DFT results

1. (11-20) CoNiCu2 surface [R-3m], thickness t = 4.9 Å: EAM (force field) surface energy σ 1.92 J/m2
2. Sr2ZnGa2 [C2/m], (010) surface, 4.7 Å film: PBEsol surface energy σ 0.71 J/m2
3. GaS [R-3m], point defect Al_Ga, 12.5% Al-doped: HSE06+D3 computed widest band gap in the vicinity of the Fermi level 2.553 eV, computed energy gap between occupied and unoccupied states 2.553 eV; vs experiment: GaS (3-layer polytype, R-3m): band gap 2.55 eV (film, room-temperature photoluminescence)
4. ordered Sn0.375Ge0.625Se0.625Te0.375 [Pm], neutral point defect V_Ge (site 2 of 5), supercell size: 32 atoms: r2SCAN50 computed energy gap between occupied and unoccupied states 0.000 eV
5. SrPtGa3 [I4mm], point defect Au_Pt, 1 of 5 replaced: r²SCAN cell parameter a 4.382 Å, c lattice constant 10.71 Å, mean distance between the dopant and its 5 nearest neighbours 2.617 Å, ΔV/V (per-atom volumes) 0.648 %
6. Sr2IrPt3Al4 [C222], point defect Fe_Pt (4-fold site), 1 of 9 replaced: HSE06 substitution energy 2.87 eV
7. ordered Hf0.5Zr0.5Au [P4mm]: r²SCAN K0 144 GPa
8. TiMn2 [Fd-3m]: r²SCAN (remark: doubtful) cell parameter a 6.798 Å
9. YNiAu [P21/c], (001) surface, 10.3 Å film: r²SCAN mean NN distance 2.562 Å, extent of the slab's atomic coordinates along the surface normal 9.452 Å, smallest interatomic separation 2.280 Å
10. Ti7MoCN3 [Cm], neutral point defect Mo_i, supercell size: 36 atoms: r²SCAN largest atomic shift in the host crystal 1.002 Å
11. Au [C2/m]: r2SCAN+D3(BJ)-ATM (remark: doubtful) DOS within ~0.4 eV of EF 0.237 states/eV per atom
12. Y2Sc2BBr5 [C2/m], point defect Se_Br (next to 3 Sc and 1 Y), 1 of 15 replaced: PBEsol (remark: doubtful: the average over energy may be far from the value at the Fermi level itself, and can even change the other way) DOS within ~0.4 eV of EF 0.379 states/eV per atom
13. Sc7P3 [P6_3mc], point defect Nb_Sc (site 1 of 3), 1 of 28 replaced: r2SCAN+SOC DOS within ~0.4 eV of EF 0.800 states/eV per atom
14. V2Mo7 [P-3m1], neutral point defect Mo_V, molybdenum-rich, 36 atoms/cell: HSE06 (remark: doubtful: it includes the strain energy of another functional's geometry) E_form -0.17 eV
15. zinc-blende MgSe: PBEsol K0 48 GPa; vs experiment: MgSe (Fm-3m): bulk modulus 62.8 GPa (powder, energy-dispersive X-ray diffraction under pressure)
16. (110) ordered Mg0.5Zn0.5S surface [I-42d], thickness t = 7.8 Å: PBEsol surface energy σ 0.57 J/m2
17. (100) ordered In0.8Ga0.2P0.6As0.4 surface [Imm2], thickness t = 6.2 Å: HSE06 CBM depth below vacuum 4.38 eV
18. (11-20) NiAuIn2 surface [P-3m1], thickness t = 8.3 Å: r2SCAN+SOC vacuum work function 4.31 eV
19. HfTe2Cl2 [C2/m], (110) surface, 10.7 Å film: PBEsol vacuum work function 5.10 eV
20. La9In3N2 [P-3m1], neutral C interstitial, 28-atom cell, from the pure elements: HSE06 (remark: doubtful: it includes the strain energy of another functional's geometry) E_form -1.25 eV
21. Fe3Co2PtNi6 [P3m1], Ag substituting for Ni (site 2 of 6), 16.7% Ag: r²SCAN cell parameter a 2.587 Å, c lattice constant 25.05 Å, mean distance between the dopant and its 12 nearest neighbours 2.683 Å, ΔV/V (per-atom volumes) 5.245 %
22. (110) RuPtNiAl3 surface [P4mm], thickness t = 8.6 Å: r2SCAN+rVV10 (remark: doubtful: it includes the strain energy of another functional's geometry) surface energy σ 1.98 J/m2
23. (110) Pb2SeO4F2 surface [C2/c], thickness t = 8.7 Å: HSE06 mean NN distance 1.945 Å, extent of the slab's atomic coordinates along the surface normal 6.976 Å, smallest interatomic separation 1.626 Å
24. NiCuAl [Cmcm]: PBEsol E_form -0.42 eV per atom
25. K2AgVS4 [C2/c], neutral point defect K_Ag, supercell size: 32 atoms: HSE06 computed widest band gap in the vicinity of the Fermi level 2.231 eV, computed energy gap between occupied and unoccupied states 2.231 eV
26. MnGa2O4 [I-4], neutral point defect V_O, vs. pure elements, 35 atoms/cell: r2SCAN+rVV10 E_form 4.22 eV
27. (11-20) Ir3Si2 surface [P-3m1], thickness t = 6.0 Å: PET-OMat-S (machine-learned potential) surface energy σ 2.06 J/m2
28. Ta3MoZn8 [P3m1], point defect Ga_Zn (site 1 of 4), 1 of 24 replaced: BEEF-vdW (remark: doubtful: it includes the strain energy of another functional's geometry) substitution energy -0.32 eV
29. Rb2CaZn2S4 [C2/m]: r²SCAN K0 33 GPa
30. (110) InBN2 surface [I-42d], thickness t = 7.9 Å: SevenNet-0+D3(BJ) (machine-learned potential) surface energy σ 1.04 J/m2
31. CaWO4 [I41/a]: HSE06 computed VBM–CBM gap 5.74 eV
32. chalcopyrite CdGeP2 [I-42d], point defect Te_P, 1 of 16 replaced: PET-OMat-S (machine-learned potential) substitution energy 0.42 eV